First-principles data

Calculations on CHf3O8 in R3m with MACE-MPA-0 (machine-learned potential) yield an average volume per atom of 23.7 A^3/atom. Calculations on MoWO6 in P4/nmm with r²SCAN yield an a of 5.293 angstrom, a lattice parameter c of 8.040 angstrom, a D_calc of 5.540 g/cm3, a nearest-neighbor distance averaged over all atoms of 1.810 angstrom, a minimum distance from Mo to its nearest neighbors of 1.718 angstrom and a d_max from Mo to its first coordination shell of 1.891 angstrom. With LDA, we obtain for Nb3Ti4ZrN8 in R3m (+3% uniaxial strain parallel to [0001]) a density of electronic states g(E) within roughly 0.4 eV on either side of the Fermi level of 0.403 states/eV per atom, a strain energy of 9.853 meV atom⁻¹ and a uniaxial stress (tension positive) of 10.52 GPa. With r²SCAN, we obtain for α-CTa2 in P-3m1 an average volume per atom of 13.8 A^3/atom. When it is measured, the volume is 13.77 Å³/atom (293 K, diffraction). With GGA-PBEsol, we obtain for IrLi in P-6m2 a density of electronic states g(E) within roughly 0.2 eV on either side of the Fermi level of 0.635 states/eV per atom. With MACE-MPA-0 (machine-learned potential), we obtain for Mg2Cd4S3Se3 in P-3m1 an average volume per atom of 21.2 A^3/atom. Calculations on Ga4InSb5 in Cm with GGA-PBE (remark: doubtful: it includes the strain energy of another functional's geometry) yield a formation energy from the elements of -0.13 eV per atom. With PW91, we obtain for W2Ta3C5 in Immm (under biaxial strain of +1% in the (001) plane) a calculated band gap of 0.00 eV. With GGA-PBE, we obtain for ZnMgO2 in Pmn2_1 a lowest ω_opt(Γ) (< 0 if imaginary) of 111.9 1/cm and an ε∞ (isotropic average) of 3.729. With PBE+D3(BJ), we obtain for ZrNbS3Te in P3m1 an average volume per atom of 21.2 A^3/atom. With AM05, we obtain for TlInCu2Co2 in P-6m2 a N(EF) of 0.800 states/eV per atom, a DOS spin polarization near EF of -46.97 % and a maximum local spin moment of 1.305 Bohr magnetons. With PET-MAD-S 1.6 (machine-learned potential), we obtain for GaIn2Sb3 in P3m1 (remark: without LO-TO splitting) a highest-frequency Γ mode without LO–TO splitting of 205 1/cm. Calculations on TiHfSi2O8 in I-4m2 (under biaxial strain of +2.4% in the (001) plane) with rSCAN yield a calculated minimum direct band gap of 2.736 eV. With GGA-PBE, we obtain for In5PAs2Sb2 in R3m an a of 4.470 angstrom, a lattice parameter c of 54.88 angstrom, a D_calc of 5.237 g/cm3, a nearest-neighbor distance averaged over all atoms of 2.688 angstrom, a minimum distance from As to its nearest neighbors of 2.669 angstrom and a d_max from As to its first coordination shell of 2.717 angstrom. Calculations on anatase-type zirconium(IV) oxide in I4_1/amd with PBE0+D3(BJ)-ATM yield a calculated minimum direct band gap of 6.569 eV. Experiment gives ZrO2 (monoclinic, P21/c) a smallest direct gap of 5.3 eV (electron energy loss spectroscopy). With r²SCAN, we obtain for monoclinic disilver telluride a minimum distance from Te to its nearest neighbors of 2.870 angstrom and a d_max from Te to its first coordination shell of 3.185 angstrom. With MACE-MPA-0 (machine-learned potential), we obtain for Nb2CaSrO6 in Fm-3m a Hill-averaged shear modulus GH of 71.30 GPa, a Hill Young's modulus EH of 189.2 GPa, a C11 of 356.4 GPa, a C12 of 94.08 GPa, a C44 of 46.24 GPa and a ν_VRH of 0.326. With GGA-PBE, we obtain for LaAl2Ge2 in P-3m1 a formation energy from the elements of -0.48 eV per atom. With GGA-PBE, we obtain for GaInPSb in Pm (under biaxial strain of -0.75% in the (001) plane) an a of 7.035 angstrom, a cell length b of 4.238 angstrom, a lattice parameter c of 7.481 angstrom, a D_calc of 5.022 g/cm3, a nearest-neighbor distance averaged over all atoms of 2.526 angstrom and a minimum distance from Ga to its nearest neighbors of 2.395 angstrom. Calculations on Ru2Cl3Br3 in Amm2 (+3% strain along [100], no Poisson relaxation) with r²SCAN+rVV10 yield a density of electronic states g(E) within roughly 0.2 eV on either side of the Fermi level of 0.776 states/eV per atom. Calculations on Al3V3N8 in P-6 (+0.75% shear strain between [1-100] and [0001]) with LDA yield a nearest-neighbor distance averaged over all atoms of 1.767 angstrom, a minimum distance from N to its nearest neighbors of 1.721 angstrom and a d_max from N to its first coordination shell of 1.911 angstrom. Calculations on Cu4OS in P-43m (+1% uniaxial strain parallel to [111]) with GGA-PBEsol (remark: without LO-TO splitting) yield a highest-frequency Γ mode without LO–TO splitting of 608 1/cm. With r²SCAN+rVV10, we obtain for Al3In5N8 in P3m1 a hole conductivity effective mass (directional harmonic mean) of 0.433 m_e. With GGA-PBEsol, we obtain for inverse spinel magnesium gallium oxide in Imma an a of 5.826 angstrom, a cell length b of 5.917 angstrom, a lattice parameter c of 8.258 angstrom, a D_calc of 5.315 g/cm3 and a nearest-neighbor distance averaged over all atoms of 1.912 angstrom. As measured, MgGa2O4 (inverse spinel, Fd-3m) has a density of 5.33 g/cm³.